DFT results

When chalcopyrite cadmium germanium diarsenide is calculated with the study of doping limits (r2SCAN, against HSE06's band edges), the EF − EV at the p-type doping limit is -0.30 eV and the n-type doping limit below the conduction band minimum is -0.61 eV.
We ran DFT-HSE06 on cubic boron antimonide and found that its calculated min. direct gap is 3.46 eV and its calculated Eg (with SOC) is 1.13 eV.
When BeIn2S4 [I-4, tetragonal] is calculated with DFT-HSE06, the volume per atom is 22.3 Å^3/atom.
When Sr8Zn4Ta3SbO20F4 [P-1, triclinic] is calculated with r2SCAN+rVV10, the volume per atom is 12.7 Å^3/atom.
We ran DFT-HSE06 on Bi2Mn(TeO6)(SeO4)2 [P-31c, trigonal] and found that its calculated E_gap is 3.41 eV.
When Na3Ba2Th3F18 [Im-3m, cubic] is calculated with DFT-r2SCAN, the electronic dielectric permittivity εel (r2SCAN meta-GGA) is 2.84.
We ran DFT-r2SCAN on AcPdH3 [Pm-3m] and found that its calculated E_gap is 0.00 eV.
When Rb11Al10Si10 [I4/m, tetragonal] is calculated with r2SCAN+rVV10, the volume per atom is 38.6 Å^3/atom.
When Tm2O2Te [C2/c, monoclinic] is calculated with DFT-r2SCAN, the volume per atom is 18.5 Å^3/atom.
We ran r2SCANh on In15GeIrSi7O40 [P1] and found that its calculated Eg (with SOC) is 1.60 eV, its crystallographic density Dx is 5.18 g/cm^3 and its decomposition energy (negative if stable) is 79 meV atom⁻¹.
We ran r2SCAN+rVV10 on CsLi4AlAs2S [Ibam] and found that its K0 is 34 GPa.
We ran PBE0 on thortveitite-type YPS and found that its E_form is -3.39 eV/atom.
We ran r2SCAN+rVV10 on BiBS3 [R-3, rhombohedral] and found that its E_form is -0.36 eV/atom.
When CuCd3 [P6_3/mmc, hexagonal] is calculated with r2SCAN+rVV10, the volume per atom is 17.9 Å^3/atom.
We ran DFT-HSE06 on KSrCaNF2 [P3m1, trigonal] and found that its calculated min. direct gap is 2.59 eV and its calculated Eg (with SOC) is 2.53 eV.
When NiMn4O5 [I4/m, tetragonal] is calculated with r2SCAN+U, the crystallographic density Dx is 5.63 g/cm^3 and the decomposition energy (negative if stable) is 23 meV atom⁻¹.
We ran DFT-r2SCAN on RbHf5N6 [P-3m1, trigonal] and found that its volume per atom is 13.0 Å^3/atom.
We ran DFT-r2SCAN on Be2TiO4 [R-3, rhombohedral] and found that its electronic dielectric permittivity εel (r2SCAN meta-GGA) is 3.57.
We ran DFT-HSE06 on calcium titanium trioxide (CaTiO3) [R3c, rhombohedral] and found that its calculated min. direct gap is 4.57 eV, its crystallographic density Dx is 4.00 g/cm^3 and its decomposition energy (negative if stable) is 7 meV atom⁻¹. Experiment gives CaTiO3 (Pnma) a density of 4.05 g/cm³. Experiment gives CaTiO3 (orthorhombic perovskite, Pnma) a smallest direct gap of 3.5 eV (Gamma-Gamma, approximate).
We ran DFT-r2SCAN on CuP15 [P2_1/c, monoclinic] and found that its crystallographic density Dx is 2.50 g/cm^3 and its E_coh is 3.46 eV/atom.
We ran DFT-PBEsol on BaSnS2 [C2/c, monoclinic] and found that its volume per atom is 28.6 Å^3/atom. Measurements on BaSnS2 (P21/c) find a volume of 28.57 Å³/atom (diffraction).
When Bi2O3 [I213] is calculated with DFT-HSE06, the calculated E_gap is 3.25 eV. Measurements on Bi2O3 (δ) find a band gap of 2.75 eV (indirect).
We ran DFT (LDA) on ZrIrHg [Cmcm, orthorhombic] and found that its volume per atom is 17.7 Å^3/atom.
We ran r2SCAN+rVV10 on ordered Hg0.5Cd0.5 [P6_3/mmc, hexagonal] and found that its net spin moment is 0.00 μB per atom.
When ScSbO4 [P2/c, monoclinic] is calculated with r2SCAN+rVV10, the E_form is -2.62 eV/atom.
When AlTaN2 [P6_3/mmc, hexagonal] is calculated with r2SCANh, the volume per atom is 9.3 Å^3/atom.
We ran DFT-r2SCAN on a (210)-oriented beta-platinic oxide surface [Pnnm, orthorhombic] and found that its surface energy is 1.76 J m⁻².
We ran DFT-r2SCAN on Ir2BeSi [P2_1, monoclinic] and found that its net spin moment is 0.00 μB per atom.
We ran DFT-r2SCAN on lutetium sesquiselenide (Lu2Se3) [Ia-3, cubic] and found that its volume per atom is 27.3 Å^3/atom.
We ran r2SCAN+rVV10 on Mg4N2S [Pnma, orthorhombic] and found that its calculated E_gap is 2.69 eV.
When a (111)-oriented Nb6O surface [Fddd, orthorhombic] is calculated with DFT-r2SCAN, the surface energy is 2.35 J m⁻².
When a (10-13)-oriented KXe34Cl surface [P-6m2, hexagonal] is calculated with r2SCAN+rVV10, the surface energy is 0.09 J m⁻².